First-principles data

compound  space group  functional  formation energy [eV/atom]  experiment
Na3Li(SO4)2·6H2O  R3c  revPBE  -1.26  -
Heusler Co₂TiSi  -  revTPSS  -0.77  formation enthalpy -245 kJ/mol (give or take 0.018, at 298 K, by direct synthesis calorimetry)
Tl₄PbTe₃  I4/mcm  revPBE  -0.35  -
cubic GaP  -  PBE+D3  -0.41  formation enthalpy -102.5 kJ/mol, or -0.5312 eV/atom (cubic, 298 K)
cubic Hf3N4  I-43d  vdW-DF2  -1.53  -
TmAu2  I4/mmm  vdW-DF2  -0.95  -
cubic double perovskite Sr₂AlNbO₆  -  r²SCAN+rVV10  -3.37  -
Pr₂Te₄O₁₁  C2/c  HSE06+D3  -1.87  -
L12 FePt3  Pm-3m  HSE06, corrected for spin-orbit coupling  -0.42  formation enthalpy -82.6 kJ/mol, or -0.214 eV per atom (give or take 0.024)
CsCl-type TiRu  -  revPBE+D3  -0.79  formation enthalpy -154 kJ/mol (by calorimetry)
Tl3PS4  Pnma  HSE06, corrected for spin-orbit coupling  -0.42  -
rock-salt TiN  -  HSEsol  -1.99  formation enthalpy -336.6 kJ/mol, or -1.744 eV/atom (NaCl type)
cubic Laves phase GdPt₂  -  MACE-MPA-0 (a learned potential that was trained on PBE), at its own relaxed structure and not DFT's  -1.10  formation enthalpy -299.9 kJ/mol (powder, direct synthesis calorimetry)
KIn(TeO₃)₂  Pnma  PBE0  -1.35  -
Mo2BC  Cmcm  revPBE+D3  -0.34  -
Tl₆SeI₄  P4/mnc  r²SCAN-L  -0.70  formation enthalpy -609.7 kJ/mol (298 K, EMF)